euclase (BeAlSiO4(OH)); MS2; cell parameter a: 4.628 Å; unit-cell parameter b: 14.316 Å; c-axis length: 4.775 Å; angle β between lattice vectors a and c: 100.24 deg; vs observed: c = 4.633 Å (euclase, monoclinic, single crystal, 300 K, P21/a setting, single-crystal XRD, on the paper's own axes)